{"formula": "(100)-oriented VNi2Ga surface", "sg": "I4/mmm", "case": "5.9 Å film", "xc": "r²SCAN", "work function φ [eV]": 4.61}
{"formula": "(110)-oriented half-Heusler YbPtSb surface", "case": "11.5 Å film", "xc": "r2SCAN+SOC", "work function φ [eV]": 3.66}
{"formula": "SrSn2Te3", "sg": "C2/m", "case": "S substituting for Te (STe) (site 1 of 2), 1 in 15", "xc": "HSE", "remark": "doubtful: the cells may differ in a second way, such as a distortion that only some of them made, so their differences needn't come from the stated change", "ΔE_sub [eV]": -0.36}
{"formula": "Sr4PtAg", "sg": "P4/mmm", "xc": "r2SCAN+SOC", "near-Fermi-level density of states (DOS, window half-width ≈ 0.4 eV) [states/eV per atom]": 0.651}
{"formula": "Y2O3", "sg": "R-3c", "observed": "Y2O3 (Ia-3): Poisson's ratio = 0.3 (polycrystal, 99.99% dense, ultrasonic pulse-echo), longitudinal speed of sound = 6.931 km/s (polycrystal, 99.7% dense, ultrasonic), transverse speed of sound = 3.67 km/s (polycrystal, 99.99% dense, ultrasonic pulse-echo), Debye temperature = 451 K", "xc": "MACE-MPA-0 (machine-learned potential)", "second-order elastic constant C44 [GPa]": 62.37, "ν (Hill average)": 0.306, "longitudinal acoustic velocity (polycrystalline average) [km/s]": 6.525, "transverse wave speed c_T in a polycrystalline solid [km/s]": 3.449, "Debye temperature Θ_D from the average sound velocity [K]": 465.9}
{"formula": "Zr2Co2Zn", "sg": "C2/m", "xc": "r²SCAN", "ρ [g/cm³]": 7.788, "⟨d_NN⟩ [Å]": 2.465, "mean separation ⟨d⟩ between zirconium and its 15 closest neighbors [Å]": 2.989}
{"formula": "ZrTiNi2Ge2", "sg": "R3m", "xc": "MACE-MPA-0 (machine-learned potential)", "atomic volume [Å^3/atom]": 16.1}
{"formula": "Fe2B", "sg": "I4/mcm", "case": "(100) surface, 7.5 Å film", "observed": "Fe2B (I4/mcm): work function = 3.3 eV", "xc": "HSE", "remark": "doubtful", "work function φ [eV]": 3.17}
{"formula": "TiSnSe4", "sg": "P2/c", "case": "isolated sheet, 1 layer", "xc": "r²SCAN", "electron affinity (EA) [eV]": 5.46}
{"formula": "ErTiGe", "sg": "P4/nmm", "case": "(001) surface, 7.6 Å film", "xc": "r²SCAN", "E_surf [J/m2]": 0.67}
{"formula": "Ti3Cu4In", "sg": "P4/mmm", "case": "neutral Ti-site vacancy (VTi) (site 1 of 3), 32-atom cell", "xc": "r²SCAN", "near-Fermi-level density of states (DOS, window half-width ≈ 0.4 eV) [states/eV per atom]": 0.654, "spin polarization ratio near the Fermi energy [%]": 11.33, "net μ_spin per cell [μB]": 8.315, "largest atomic spin magnetic moment [μB]": 1.074}
{"formula": "Mg2TiO4", "sg": "Pbam", "case": "vanadium substituting for Ti, 1 in 4", "xc": "HSE", "computed gap between the highest occupied and lowest unoccupied levels [eV]": 3.063, "net μ_spin per cell [μB]": 1, "largest atomic spin magnetic moment [μB]": 0.854}
{"formula": "Zn2In2O5", "sg": "R3m", "xc": "N12", "remark": "doubtful: it includes the strain energy of another functional's geometry", "ΔH_f [eV atom⁻¹]": -1.46}
{"formula": "RbAlS2", "sg": "Ama2", "case": "(110) surface, 13.1 Å film", "xc": "HSE12+SOC", "remark": "doubtful: it includes the strain energy of another functional's geometry", "E_surf [J/m2]": 0.56}
{"formula": "Ta3Ru", "sg": "Pm-3n", "case": "neutral Ta-site vacancy (VTa), 32-atom cell, Ta-rich", "xc": "r2SCAN+SOC", "remark": "doubtful: it includes the strain energy of another functional's geometry", "energy of formation [eV]": 3.79}
{"formula": "Ag3AuSb4Te4", "sg": "Cm", "xc": "HSE", "remark": "doubtful: it relaxed to a cell whose proportions differ from the given one's by over 8%", "atomic volume [Å^3/atom]": 29.1}
{"formula": "GdCu", "case": "slab model of the (110) surface, about 12 Å thick", "xc": "HSE", "near-Fermi-level density of states (DOS, window half-width ≈ 0.2 eV) [states/eV per atom]": 0.664, "spin polarization ratio near the Fermi energy [%]": 12.82, "largest atomic spin magnetic moment [μB]": 7.346}
{"formula": "Ca2Zn2Bi3", "sg": "P-1", "case": "neutral Ca on the Zn site (CaZn) (site 2 of 2), 28-atom cell", "xc": "r2SCAN+rVV10", "remark": "doubtful: the average over energy may be far from the value at the Fermi level itself, and can even change the other way", "near-Fermi-level density of states (DOS, window half-width ≈ 0.4 eV) [states/eV per atom]": 0.090}
{"formula": "NbPo2H", "sg": "R3m", "xc": "PET-MAD-S 1.6+D3(BJ) (machine-learned potential)", "second-order elastic constant C44 [GPa]": 10.44, "ν (Hill average)": 0.264}
{"formula": "chalcopyrite ZnSiP2", "sg": "I-42d", "case": "Rh substituting for Si, 12.5% Rh", "xc": "r²SCAN", "net μ_spin per cell [μB]": 0.998, "largest atomic spin magnetic moment [μB]": 0.352}
{"formula": "CaZr3N4", "sg": "P63/mmc", "case": "neutral Zr vacancy (site 2 of 2), 48-atom cell", "xc": "BEEF-vdW", "near-Fermi-level density of states (DOS, window half-width ≈ 0.4 eV) [states/eV per atom]": 0.217}
{"formula": "Ti3TaC2", "sg": "P63/mmc", "case": "N substituting for C (NC), 1 in 16", "xc": "GGA-PBEsol", "ΔE_sub [eV]": -2.35}
{"formula": "(11-20)-oriented ScInS2 surface", "sg": "P63/mmc", "case": "7.3 Å film", "xc": "r²SCAN", "E_surf [J/m2]": 0.60}
{"formula": "SiC2N4", "sg": "Pn-3m", "xc": "HSE06+SOC", "computed maximum gap around the Fermi energy [eV]": 5.589, "computed gap between the highest occupied and lowest unoccupied levels [eV]": 5.589}